| Crystal | Space group | measured | Theory | Result |
|---|---|---|---|---|
| double perovskite Ba$_2$CdO$_6$Re | - | Ba2CdO6Re (I4/m): saturation moment per atom = 0.021 μB (polycrystal, 2 K, magnetometry at 7 T) | DFT (r2SCAN) | saturation magnetisation μ_0M_s 0.080 T |
| Fe$_9$HfSc$_2$ | #166 | - | DFT (r2SCAN) | saturation magnetisation μ_0M_s 1.27 T; P(E$_F$) -34 % |
| Co2SbTe | P-6m2 | - | DFT (r2SCAN) | saturation magnetisation μ_0M_s 0.43 T; P(E$_F$) -46 % |
| CuF$_2$O$_6$S$_2$ | #2 | - | r2SCAN+U+rVV10 | saturation magnetisation μ_0M_s 0.083 T |
| F$_8$H$_2$K$_2$V | #14 | - | r2SCAN+U | saturation magnetisation μ_0M_s 0.065 T |
| CoNi$_5$Zn$_4$ | #123 | - | DFT (r2SCAN) | saturation magnetisation μ_0M_s 0.30 T; P(E$_F$) -26 % |
| Ca6InO8 | Fm-3m | - | DFT (r2SCAN) | saturation magnetisation μ_0M_s 0.054 T; P(E$_F$) -100 % |
| α-KMo$_2$O$_{13}$P$_3$ | - | - | r2SCAN+U | saturation magnetisation μ_0M_s 0.086 T |
| usovite-type Ba$_2$CaCuF$_{14}$V$_2$ | - | - | r2SCAN+U | saturation magnetisation μ_0M_s 0.13 T |
| CoEuO$_3$ | #62 | - | r2SCAN+U | saturation magnetisation μ_0M_s 1.32 T |
| Br$_8$Co$_2$PbTl | #148 | - | r2SCAN+U+rVV10 | saturation magnetisation μ_0M_s 0.20 T; P(E$_F$) -12 % |
| Eu$_4$MgO$_{12}$Ti$_3$ | #2 | - | DFT (r2SCAN) | saturation magnetisation μ_0M_s 1.29 T; P(E$_F$) 100 % |
| Au$_3$Zr$_5$ | #193 | - | DFT (r2SCAN) | saturation magnetisation μ_0M_s 0.12 T; P(E$_F$) 10 % |
| Fe$_3$NiRh$_4$ | #47 | - | DFT (r2SCAN) | saturation magnetisation μ_0M_s 1.67 T; P(E$_F$) -73 % |
| CrMn$_2$Na$_2$O$_6$ | #5 | - | r2SCAN+U | saturation magnetisation μ_0M_s 0.19 T |
| Co$_4$Ir$_2$NiRh | #123 | - | DFT (r2SCAN) | saturation magnetisation μ_0M_s 1.38 T; P(E$_F$) -50 % |
| O$_6$TaV$_2$ | #38 | - | r2SCAN+U | saturation magnetisation μ_0M_s 0.36 T |
| Li4MnAlO6 | C2 | - | r2SCAN+U | saturation magnetisation μ_0M_s 0.24 T; P(E$_F$) 100 % |
| Br$_6$CeInMg | #163 | - | r2SCAN+U | saturation magnetisation μ_0M_s 0.036 T |
| CeNa$_3$Se$_6$V$_2$ | #12 | - | DFT (r2SCAN) | saturation magnetisation μ_0M_s 0.21 T; P(E$_F$) 100 % |
| C$_3$SSc$_6$ | #11 | - | DFT (r2SCAN) | saturation magnetisation μ_0M_s 0.060 T; P(E$_F$) -12 % |
| PbNpF6 | Fm-3m | - | DFT (r2SCAN) | saturation magnetisation μ_0M_s 0.18 T |
| B$_2$Co$_5$Si | #140 | - | DFT (r2SCAN) | saturation magnetisation μ_0M_s 0.86 T; P(E$_F$) -3 % |
| F$_7$KVZr | #52 | - | r2SCAN+U | saturation magnetisation μ_0M_s 0.25 T |